Simulation summary

With r2SCAN+rVV10, we obtain for Ba3WO5Cl2 (Imm2) a static dielectric constant ε_0 of 11.9.
With r²SCAN, we obtain for K3MgF5 (potassium magnesium fluoride) (No. 123) a static dielectric constant ε_0 of 6.2.
Calculations on NiGe2Se4 (P2/m) with r2SCAN+rVV10 yield a static dielectric constant ε_0 of 11.2.
Calculations on zinc telluride (ZnTe) (No. 181) with r2SCAN+rVV10 yield a static dielectric constant ε_0 of 16.2. In the lab, ZnTe (zincblende) shows a static permittivity of 10.1 (clamped).
With r²SCAN, we obtain for strontium nitride fluoride (Sr2NF) (No. 141) a static dielectric constant ε_0 of 19.6.
With r2SCAN+rVV10, we obtain for Ra3BaI8 (radium barium iodide) (No. 221) a static dielectric constant ε_0 of 7.3.
Calculations on K2PdTe2 (potassium palladium telluride) (No. 71) with r2SCAN+rVV10 yield a static dielectric constant ε_0 of 9.4.
With r²SCAN, we obtain for NaTaMoO6 (R3) a static dielectric constant ε_0 of 40.0.
With r²SCAN, we obtain for Rb4Ba5W7O28 (P2) a static dielectric constant ε_0 of 8.4.
With r²SCAN, we obtain for titanium trisulfide (TiS3) (No. 11) a static dielectric constant ε_0 of 13.0.
Calculations on Ac2Ge3O9 (No. 197) with r²SCAN yield a static dielectric constant ε_0 of 13.7.
With r²SCAN, we obtain for Na3ScBr6 (P21/c) a static dielectric constant ε_0 of 10.1.
Calculations on zinc ultraphosphate (ZnP4O11) (No. 14) with r²SCAN yield a static dielectric constant ε_0 of 5.4.
Calculations on Li10MgSn6F36 (P312) with r2SCAN+rVV10 yield a static dielectric constant ε_0 of 4.1.
Calculations on Tl2La2SnTe5 (thallium lanthanum tin telluride) (No. 8) with r2SCAN+rVV10 yield a static dielectric constant ε_0 of 26.6.
Calculations on TeSe (No. 154) with r2SCAN+D4 yield a static dielectric constant ε_0 of 18.6.
With r²SCAN, we obtain for CuC4N3 (Fdd2) a static dielectric constant ε_0 of 3.0.
Calculations on lithium metagermanate (Li2GeO3) (No. 36) with r²SCAN yield a static dielectric constant ε_0 of 6.4. When it is measured, the static permittivity is 6.36 (powder, Hakki-Coleman microwave resonator).
Calculations on Ca2SnGeTe4 (No. 8) with r²SCAN yield a static dielectric constant ε_0 of 33.0.
Calculations on CsLu(CO3)2 (No. 166) with HSE yield a static dielectric constant ε_0 of 6.9.
Calculations on BaCaLu2F10 (barium calcium lutetium fluoride) (No. 139) with r²SCAN yield a static dielectric constant ε_0 of 14.3.
With r²SCAN, we obtain for Li2CuAs (lithium copper arsenide) (No. 216) a static dielectric constant ε_0 of 22.6.
Calculations on LaPS (No. 62) with r2SCAN+rVV10 yield a static dielectric constant ε_0 of 16.4.
Calculations on Ca3WO6 (R3) with GGA-PBEsol yield a static dielectric constant ε_0 of 16.2. Experimentally, Ca3WO6 (P21/c) has a static permittivity of 15.3 (polycrystal, microwave dielectric measurement).